* Al₂NP [Pmn2₁]: r2SCAN computed smallest direct gap 0.687 eV
* 4H-carborundum: PBEsol+D3(BJ) computed smallest direct gap 3.242 eV; vs measured: SiC (cubic, F-43m): smallest direct gap = 6.0 eV (300 K)
* AlHf₄N₃ [P6₃/mmc], +1.5% biaxial strain in the (0001) plane: revPBE computed band gap 0.00 eV
* GaInO₃ [R3c], -3% biaxial strain in the (0001) plane: PBEsol energy relative to the unstrained cell 25.99 meV/atom, mean in-plane stress, positive in tension -12.61 GPa
* AsLu₂N [P3m1]: PBE computed smallest direct gap 0.984 eV
* BMgO₃Rb [P6₃/mmc]: LDA hole mass (harmonic mean over directions) 1.354 m_e
* ordered Si₀.₅Ge₀.₅ [Iba2], +1.2% biaxial strain in the (001) plane: PBEsol lattice constant a 6.850 Å, lattice constant b 6.852 Å, lattice constant c 6.723 Å, density 4.240 g/cm³, mean distance to the nearest neighbour 2.397 Å, shortest distance from Si to its first shell of neighbours 2.392 Å
* Mg (elemental magnesium) [R3̄m]: PBE+D3 volume 22.8 Å³/atom; vs measured: Mg (P63/mmc): volume = 23.79 Å³/atom (diffraction)
* C₃Nb₂Ta₃Ti [Cm], +2% biaxial strain in the (001) plane, other dimensions held: r2SCAN density of states within about 0.2 eV of the Fermi level 0.424 states/eV per atom, energy relative to the unstrained cell 19.09 meV/atom, mean in-plane stress, positive in tension 10.52 GPa
* 1T-hafnium(IV) selenide [P3̄m1]: PBE+D3(BJ) bulk modulus 37 GPa
* AlCo₆Ta [P6̄m2]: r2SCAN net moment 0.81 μB/atom
* AlC₃Hf₂W₂ [P3̄m1]: rSCAN density of states within about 0.4 eV of the Fermi level 0.310 states/eV per atom
* Ca₃O₇PTa [I4mm]: PBE+D3(BJ) density 4.637 g/cm³, mean distance to the nearest neighbour 2.006 Å, lattice constant a 3.907 Å, lattice constant c 20.84 Å, mean distance from the P site to its 4 nearest neighbours 1.883 Å
* Cl₄Na₂Ni [I4₁/amd], spins ferromagnetic: PBEsol net moment 0.29 μB/atom
* LaRu3Si2 [P6/mmm], -2.4% biaxial strain in the (0001) plane: LDA energy relative to the unstrained cell 15.15 meV/atom, mean in-plane stress, positive in tension -5.493 GPa
* AlLaO₆SnTi [F4̄3m], -2.4% uniaxial strain along [001]: PBEsol computed band gap 1.74 eV
* CsO₆S₂ [R3̄m]: PBE density 4.689 g/cm³, mean distance to the nearest neighbour 1.850 Å, lattice constant a 6.610 Å, lattice constant c 16.45 Å, mean distance from the S site to its 6 nearest neighbours 1.784 Å
* C₂Ca₃Hf₃Pb₂ [P4̄m2]: r2SCAN density of states within about 0.2 eV of the Fermi level 0.518 states/eV per atom
* ordered Sc₀.₇₅Al₀.₂₅N [P2₁/m], -3.6% biaxial strain in the (001) plane, other dimensions held: r2SCAN computed smallest direct gap 0.372 eV
* AuGa₃ [Amm2]: PBE density of states within about 0.2 eV of the Fermi level 0.401 states/eV per atom, mean Fermi velocity 9.964 10⁵ m/s
* SbTeTh [P4/nmm]: r2SCAN lattice constant a 4.451 Å, lattice constant c 9.172 Å, density 8.799 g/cm³, mean distance to the nearest neighbour 3.242 Å, shortest distance from Te to its first shell of neighbours 3.299 Å, longest distance from Te to its first shell of neighbours 3.367 Å
* MgTiO₃ (magnesium titanium trioxide) [C2/m]: PBEsol volume 10.4 Å³/atom; vs measured: MgTiO3 (R-3): volume = 10.25 Å³/atom (diffraction)
* ordered GaAs₀.₅Sb₀.₅ [P3m1]: r2SCAN volume 25.8 Å³/atom
* ordered Ge₀.₃₇₅Si₀.₆₂₅ [Amm2]: PBEsol volume 21.0 Å³/atom
* wurtzite aluminium nitride: PET-OMAD-S (machine-learned potential) energy of formation -1.49 eV/atom; vs measured: formation enthalpy = -1.648 eV/atom (298.15 K)
* CsTlBr3 [Pm-3m]: PBE+D3(BJ) energy of formation -1.32 eV/atom
* GaMg₄Ni₅ [P4/m]: r2SCAN density of states within about 0.2 eV of the Fermi level 0.563 states/eV per atom
* Ga2Al2PSb3 [Pm]: PBE+D3 (remark: doubtful: it includes the strain energy of another functional's geometry) energy of formation -0.19 eV/atom
* Ag₃Cu₂In₂Ni [Amm2]: PBEsol energy of formation 0.02 eV/atom
* CHf₂N [P4/mmm], +2% biaxial strain in the (100) plane: PBE lattice constant c 4.681 Å, density 12.76 g/cm³, mean distance to the nearest neighbour 2.308 Å, shortest distance from C to its first shell of neighbours 2.308 Å, longest distance from C to its first shell of neighbours 2.340 Å, strain normal to the (100) plane -0.984 %
* Al₄C₆Hf₃ [R3̄m], -0.75% biaxial strain in the (0001) plane: PBEsol strain normal to the (0001) plane 0.329 %
* 3R-copper scandium oxide: PBE lowest optical phonon at the zone centre (negative if imaginary) 133.1 cm⁻¹